Formula & Space group & System & Theory & Result & experimental value \\
\hline
AlInNSb & Pmm2 & - & PBE & average volume per atom 21.4 Å^3/atom & - \\
AlN (aluminium nitride) & - & +1.2% uniaxial strain along [11-20] & WC & elastic strain energy 1.458 meV/atom; σ (uniaxial, tension positive) 3.645 GPa & - \\
MoReSe$_4$ & - & ultrathin sheet & PBE & WF 4.32 eV & - \\
WMoS4 & P-6m2 & +2% uniaxial strain along [1-100], other dimensions held & GW (G₀W₀@PBE) & calculated band gap 1.30 eV & unstrained WMoS4 (alloy, P63/mmc): band gap 1.4 eV (photoluminescence at ambient conditions) \\